DFT results

compound, symmetry, theory, remark, bulk elastic modulus [GPa], observed
Ni2Pt2GeSi, No. 187, MACE-MPA-0 (machine-learned potential), -, 191, -
SiGe, No. 164, PET-MAD-S 1.6 (machine-learned potential), -, 77, -
SnAl2, No. 139, PET-OMAD-S (machine-learned potential), doubtful: it relaxed to a cell whose proportions differ from the given one's by over 8%, 60, -
titanium orthosilicate, No. 216, MACE-MPA-0 (machine-learned potential), -, 105, -
KPb2Br5, I4/mcm, GGA-PBEsol, -, 19, -
Sr2TiSnO6, P4/mmm, rVV10, -, 159, -
wurtzite gallium(III) arsenide, -, GGA-PBEsol, -, 66, "GaAs (F-43m): bulk modulus 75.5 GPa (300 K, adiabatic)"
La3Sn, Pm-3m, MACE-MPA-0 (machine-learned potential), -, 39, -
L12 PdAu3, No. 221, r²SCAN, -, 160, -
MoNbTa2P4, No. 25, PET-OMAD-S (machine-learned potential), -, 197, -
cubic magnesium germanide, -, r²SCAN, -, 57, "bulk modulus 54.6 GPa (single crystal, from measured single-crystal elastic constants)"
Sb2Te3, R-3m, LDA, -, 47, bulk modulus 40 GPa (equation of state with B' = 4.0)
Ta2LiCsO6, No. 225, MACE-MPA-0 (machine-learned potential), -, 178, -
NbTaRb2O6, No. 123, MACE-MPA-0 (machine-learned potential), -, 169, -
3C-SiC, F-43m, GGA-PBE, -, 213, bulk modulus 224 GPa (β (cubic))
CdZn3S3Se, R3m, GGA-PBEsol, -, 70, -